Computed values

Q: What does DFT-PBEsol give for Ga2Ge2O7 in P21/c (remark: without LO-TO splitting)?
A: The highest optical phonon frequency at Γ is 1016 1/cm.

Q: What does HISS give for the (010) surface plane of monoclinic Cs$_{2}$K$_{2}$O$_{4}$Os in C2/m (film thickness 12.8 Å)?
A: The ionization potential is 3.8 eV.

Q: What does DFT-PBEsol give for the (010) surface plane of monoclinic ordered Ga$_{0.2}$Al$_{0.8}$P$_{0.2}$As$_{0.8}$ in Cm (film thickness 8.0 Å)?
A: The ionization potential is 5.4 eV.

Task: estimate the r2SCAN+rVV10 result for a neutral Mn monovacancy (VMn) in orthorhombic MgMnSn$_{4}$ in Fmmm (24-atom cell, chemical potentials of the pure elements).
Answer: defect formation energy 0.9 eV

Q: What does DFT-r2SCAN give for a neutral Pd monovacancy (VPd) (site 1 of 2) in orthorhombic MgPd$_{4}$Pt in Cmmm (calculated in a cell of 36 atoms)?
A: The electronic density of states near the Fermi level (within about 0.4 eV) is 0.871 states/eV per atom.

Q: What does HSEsol give for the (100) surface plane of tetragonal CoIr$_{2}$Ni in I-4m2 (film thickness 5.4 Å) (remark: doubtful)?
A: The electron work function is 5.1 eV.

Q: What does DFT-HSE06 give for the (11-20) surface plane of hexagonal AuCuGa$_{2}$O$_{4}$ in P-6m2 (film thickness 4.5 Å)?
A: The surface energy γ is 1.0 J/m^2.

Q: What does r2SCAN-L give for Zn4Se2STe in I-42m?
A: The V/N is 23 Å³/atom.

Q: What does r2SCAN+SOC give for a Hf atom occupying an Y lattice site (HfY) in orthorhombic PtSiY in Pnma (1/8 substitution) (remark: doubtful: it includes the strain energy of another functional's geometry)?
A: The energy of substitution is 0.8 eV.

Task: estimate the DFT-PBEsol result for orthorhombic Cr$_{5}$NbPdRu in Pmm2.
Answer: V/N 13 Å³/atom

Task: estimate the DFT-PBEsol result for neutral C in an interstitial position (C$_{i}$) in tetragonal BaGaInMg$_{2}$ in I4mm (calculated in a cell of 25 atoms).
Answer: electronic density of states near the Fermi level (within about 0.4 eV) 0.492 states/eV per atom

Task: estimate the DFT-r2SCAN result for a neutral O monovacancy (VO) (4-fold site) in rhombohedral CaMgO$_{6}$Ti$_{2}$ in R3 (40-atom cell, chemical potentials of the pure elements).
Answer: defect formation energy 6.1 eV

Task: estimate the PET-OMAD-S (machine-learned potential) result for the (100) surface of HgSe in Pmn21 (15.8 Å film).
Answer: surface energy γ -0.1 J/m^2

Q: What does r2SCAN+SOC give for the (110) surface of BaYIn2 in P4/mmm (5.5 Å film)?
A: The electron work function is 3.0 eV.

Q: What does DFT-HSE06 give for a Zn atom occupying a Mg lattice site (ZnMg) (site 1 of 2) in tetragonal Ge$_{3}$In$_{2}$Mg$_{3}$N$_{8}$ in P-4 (1/6 substitution)?
A: The lattice constant a is 4.711 Å, the lattice constant c is 9.067 Å, the average distance from the impurity site to the 4 nearest atoms is 2.091 Å and the change in cell volume per atom is -0.336 %.

Q: What does DFT-HSE06 give for the (110) surface of ZrRuCoGa in F-43m (6.5 Å film) (remark: doubtful: it includes the strain energy of another functional's geometry)?
A: The surface energy γ is 2.4 J/m^2.

Task: estimate the DFT-r2SCAN result for BaAgBi in P4/nmm.
Answer: lattice constant a 5.075 Å, lattice constant c 7.744 Å, D$_{calc}$ 7.564 g cm⁻³, mean NN distance 3.178 Å and minimum distance between any two atoms 3.051 Å

Q: What does DFT (LDA) give for the (010) surface plane of orthorhombic ordered In$_{0.6}$Ga$_{0.4}$As$_{0.6}$Sb$_{0.4}$ in Imm2 (film thickness 8.7 Å)?
A: The ionization potential is 4.6 eV.

Q: What does DFT-r2SCAN give for a Te atom occupying a S lattice site (TeS) (6-fold site) in rhombohedral Ca$_{3}$S$_{8}$Sc$_{3}$Zn in R-3m (1/16 substitution)?
A: The electronic density of states near the Fermi level (within about 0.4 eV) is 0.230 states/eV per atom.

Q: What does DFT-HSE06 give for the (010) surface plane of orthorhombic NbO$_{8}$TiW$_{2}$ in Cmm2 (film thickness 6.9 Å)?
A: The electron work function is 5.2 eV.

Task: estimate the r2SCAN+SOC result for the (110) surface of Ta2Pd3 in I4/mmm (4.0 Å film).
Answer: electronic density of states near the Fermi level (within about 0.2 eV) 0.942 states/eV per atom

Task: estimate the TM result for a Cl atom occupying an O lattice site (ClO) in infinite-layer CaCuO$_{2}$ (1/16 substitution) (remark: doubtful: it includes the strain energy of another functional's geometry).
Answer: energy of substitution 2.0 eV

Task: estimate the DFT-HSE06 result for AgBGeO4 in I-4.
Answer: calculated band-gap energy 3.7 eV

Q: What does MACE-MPA-0 (machine-learned potential) give for a neutral Sc self-interstitial (Sc$_{i}$) in tetragonal Ag$_{8}$Sc in I4/mmm (Ag-rich environment, 27 atoms per supercell)?
A: The defect formation energy is 4.3 eV.

Task: estimate the DFT-HSE06 result for the (110) surface of Ti3Al7 in C2/m (11.2 Å film).
Answer: electron work function 4.0 eV

Q: What does DFT-r2SCAN give for neutral Ga on the P site (GaP) (next to 2 Ga and 2 In) in orthorhombic GaIn$_{5}$P$_{2}$Sb$_{4}$ in Pmm2 (calculated in a cell of 24 atoms)?
A: The calculated energy gap between occupied and unoccupied states is 0.000 eV.

Task: estimate the DFT-PBEsol result for an As atom occupying a N lattice site (AsN) (site 3 of 4) in rhombohedral Al$_{3}$Ga$_{2}$N$_{4}$P in R3m (1/12 substitution) (remark: doubtful: it relaxed to a cell whose proportions differ from the given one's by over 8%).
Answer: electronic density of states near the Fermi level (within about 0.4 eV) 0.088 states/eV per atom

Q: What does DFT-r2SCAN give for a neutral O monovacancy (VO) in tetragonal AsMnOZn in P4mm (calculated in a cell of 32 atoms)?
A: The mean outward displacement of first-shell atoms from the defect site is 0.034 Å and the greatest distance moved by any host atom is 0.153 Å.

Q: What does DFT-HSE06 give for monoclinic Al$_{4}$Co$_{2}$NiRu in C2?
A: The electronic density of states near the Fermi level (within about 0.4 eV) is 0.213 states/eV per atom, the spin polarization P close to the Fermi level is 12.85 % and the largest local spin magnetic moment μ$_{spin}$ is 1.288 Bohr magnetons.

Task: estimate the PET-OMAD-S (machine-learned potential) result for hexagonal Hg$_{2}$La in P6/mmm (remark: doubtful: it relaxed to a cell whose proportions differ from the given one's by over 8%).
Answer: V/N 25 Å³/atom
As measured, Hg2La (P6/mmm) has a volume of 25.83 Å³/atom (diffraction).

Q: What does DFT-PBEsol give for the (110) surface of Fe3Co2Ni3 in P4mm (5.2 Å film)?
A: The electronic density of states near the Fermi level (within about 0.2 eV) is 1.165 states/eV per atom, the spin polarization P close to the Fermi level is -65.21 % and the largest local spin magnetic moment μ$_{spin}$ is 2.996 Bohr magnetons.

Task: estimate the DFT-PBEsol result for the (010) surface plane of monoclinic Ba$_{4}$Cl$_{4}$Si in C2/m (film thickness 9.3 Å).
Answer: calculated band-gap energy 0.5 eV